compound	symmetry	case	functional	remark	result	experiment
AlGaN2	Cm	neutral Ga vacancy, under -1% of biaxial strain in the (11-20) plane, 32-atom cell, from the pure elements	AM05	doubtful: it includes the strain energy of another functional's geometry	E$_{f}$ 7.69 eV	-
Nb$_{2}$Si$_{3}$C$_{5}$	No. 44	B-on-C substitution (site 3 of 3), 10% B	r2SCAN+D3(BJ)-ATM	-	DOS within ~0.4 eV of E$_{F}$ 0.406 states/eV per atom	-
VPt$_{3}$	No. 221	-	DFT (PBEsol)	-	net spin moment 0.31 μB per atom	saturation moment per atom = 0.0253 μB (Cu3Au type, atomically ordered)
TiVSi$_{4}$	No. 38	(010) face, 8.6 Å film	DFT (PBEsol)	-	work function φ 4.52 eV	-
Mg3O2Se	P-3m1	F substituting for O, 1 in 8	DFT (PBE)	-	energy of substitution 1.16 eV	-
cassiterite (SnO$_{2}$)	-	(100) face, 9.7 Å film	DFT (PBE)	-	VBM depth below vacuum 8.02 eV	SnO2 (rutile, P42/mnm): ionisation energy = 8.5 eV
MgZnSSe	No. 160	(11-20) face, 6.0 Å film	DFT (r2SCAN)	-	average nearest-neighbor distance 2.351 Å; extent of the slab's atomic coordinates along the surface normal 4.469 Å; minimum interatomic distance 2.268 Å	-
Ag$_{3}$In$_{2}$BiO$_{6}$	No. 12	(010) face, 5.1 Å film	DFT (PBEsol)	-	VBM depth below vacuum 4.90 eV	-
TiS2	P-3m1	sheet, 3 layers	PBE+D3(BJ)	-	cleavage energy 0.56 J/m^2	-
NaBiAsBr	No. 160	neutral missing Br atom, 28-atom cell	r2SCAN+D3(BJ)	-	total magnetic moment per cell 0.995 μB; maximum local spin moment 0.076 μB	-
Zr$_{2}$GeSiO$_{8}$	No. 82	neutral Si on the Zr site (site 2 of 2), 24-atom cell	HSE06@PBE	-	theoretical maximum bandgap in the neighbourhood of the Fermi energy 4.519 eV; theoretical energy gap between occupied and unoccupied states 4.519 eV	-
HfSnGeSiO$_{8}$	No. 47	-	DFT (PBEsol)	-	average electron effective mass 0.31 m₀	-
CoNiAsSb	No. 156	-	DFT (PBEsol)	-	length of lattice vector a 3.725 Å; lattice parameter c 5.029 Å; crystal density 8.638 g/cc; average nearest-neighbor distance 2.432 Å; minimum interatomic distance 2.394 Å	-
Hf$_{3}$TeSe$_{2}$S$_{3}$	-	isolated sheet	DFT (PBEsol)	-	E$_{f}$ -1.36 eV/atom	-
TiAl$_{3}$	No. 12	Sc-on-Ti substitution, 1 in 6	DFT (PBEsol)	-	DOS within ~0.4 eV of E$_{F}$ 0.597 states/eV per atom	-
PtSeTe	No. 156	(11-20) face, 3.9 Å film	DFT (PBE)	-	E$_{surf}$ 0.47 J/m^2	-